- Sb4SeTe5 (P1, No. 1), biaxially strained by +3% in the (100) plane: PET-OMat-S+D3(BJ) (machine-learned potential) energy relative to the unstrained cell 8.594 meV/atom, mean in-plane stress, positive in tension 1.378 GPa
- anatase titanium(IV) oxide (I41/amd, No. 141), ε_biax = -3% in the (110) plane, all other strains zero: PET-OMat-S (machine-learned potential) energy relative to the unstrained cell 26.44 meV/atom, mean in-plane stress, positive in tension -12.79 GPa
- ZrSiS (P4/nmm): PW91 volume 17.2 Å³ per atom [observed: volume 16.95 Å³/atom (diffraction)]
- Ga2In3BN6 (P3m1, No. 156), at 5 GPa: PBE (remark: doubtful: the gap is so narrow that the bands may be inverted) mean electron effective mass 0.07 electron masses
- Ga2InAs3 (Imm2, No. 44), at 1.5 GPa: r2SCAN volume 24.0 Å³ per atom
- ZrHfCN (Cm, No. 8): LDA volume 11.8 Å³ per atom
- PbGaY (P-62m, No. 189): AM05 (remark: doubtful: it includes the strain energy of another functional's geometry) formation energy -0.41 eV per atom
- TiZrBa2O6 (P4/mmm, No. 123), at 16 GPa: PBE+U volume 13.0 Å³ per atom
- Ge2InSbSe5 (R3m, No. 160): r2SCAN+rVV10 density 5.702 g/cm³, mean distance to the nearest neighbour 2.692 Å, lattice constant a 3.947 Å, lattice constant c 50.30 Å, mean distance from the Se site to its first shell of neighbours 2.832 Å
- Co6NiMn (P4/mmm, No. 123): MACE-MPA-0 (machine-learned potential) lowest optical phonon at the zone centre (negative if imaginary) 127.1 cm⁻¹
- Al2InAs3 (I-4m2, No. 119): PBEsol (remark: without LO-TO splitting) highest zone-center phonon frequency 367 cm⁻¹
- InAg3O2 (R-3m), at 7.5 GPa: r2SCAN density of states within about 0.2 eV of the Fermi level 0.168 states/eV per atom
- Cd3HgS2Se2 (P3m1, No. 156), ε_biax = +3% in the (0001) plane, all other strains zero: HSE06@PBE computed band gap 1.03 eV
- VNbTiN3 (P-6m2, No. 187), P-6m2 ordering, 14% unlike pairs: PBE formation energy -1.21 eV per atom
- Ni6FeMn (P4/mmm, No. 123), biaxially strained by -1.6% in the (001) plane: LDA density of states within about 0.4 eV of the Fermi level 1.040 states/eV per atom, spin polarisation near the Fermi level -8.63 %, largest spin moment on one atom 2.770 μB, energy relative to the unstrained cell 5.566 meV/atom, mean in-plane stress, positive in tension -5.571 GPa
- 4H-germanium carbide (P63mc, No. 186), biaxially strained by -1% in the (0001) plane: PBEsol mean electron effective mass 0.38 electron masses
- ReNbTe4 (P-6m2), at 4 GPa: TPSS density of states within about 0.2 eV of the Fermi level 0.809 states/eV per atom
- PbSiCSn (P3m1, No. 156): rev-vdW-DF2 lattice constant a 3.280 Å, lattice constant c 26.02 Å, density 7.521 g/cm³, mean distance to the nearest neighbour 2.450 Å
- NbHf2TiO8 (P2, No. 3): MACE-MPA-0 (machine-learned potential) volume 13.5 Å³ per atom
- GeS, sheet, -0.5% biaxial strain in its plane: PBEsol+D3(BJ) (remark: doubtful: it relaxed to a cell whose proportions differ from the given one's by over 8%) electron affinity 3.36 eV
- Sn2PbBaO6 (P4/mmm, No. 123): PBEsol volume 13.7 Å³ per atom
- Li4Ag3NaS4 (P-43m, No. 215), biaxially strained by +1% in the (001) plane: LDA volume 17.3 Å³ per atom
- SnHfO4 (P21212, No. 18): PBEsol (remark: doubtful) hole mass (harmonic mean over directions) 2.463 m_e
- IrTaS4 (P2/m, No. 10): PBE+D3(BJ) density of states within about 0.2 eV of the Fermi level 0.247 states/eV per atom
- CaCu5-type Co5La, -0.5% uniaxial strain parallel to [1-100]: MACE-MPA-0 (machine-learned potential) volume 14.6 Å³ per atom [observed: unstrained Co5La (P6/mmm): volume 14.96 Å³/atom (diffraction)]
- Pb2ZrHfO6 (Pmm2): LDA density 9.326 g/cm³, mean distance to the nearest neighbour 2.116 Å, lattice constant a 4.074 Å, lattice constant b 8.151 Å, lattice constant c 4.183 Å, mean distance from the Hf site to its 5 nearest neighbours 2.035 Å
- Na2WO4 (Fd-3m), -3% uniaxial strain along [111]: PBEsol computed band gap 4.99 eV
- Hf2WTiO8 (Pm), -2.4% biaxial strain in the (001) plane, other dimensions held: r2SCAN net magnetic moment 0.12 μB per atom
- potassium hexafluoroplatinate (P-3m1, No. 164): PBEsol (remark: doubtful) hole mass (harmonic mean over directions) 4.500 m_e
- GeSi3O8 (C2/m), -0.5% biaxial strain in the (100) plane: revPBE+D3(BJ) computed band gap 3.83 eV
- indium monoarsenide: PBEsol volume 28.2 Å³ per atom [observed: volume 27.79 Å³/atom (diffraction)]
- Al3Ga3InSb7 (Cm, No. 8): PBEsol volume 29.7 Å³ per atom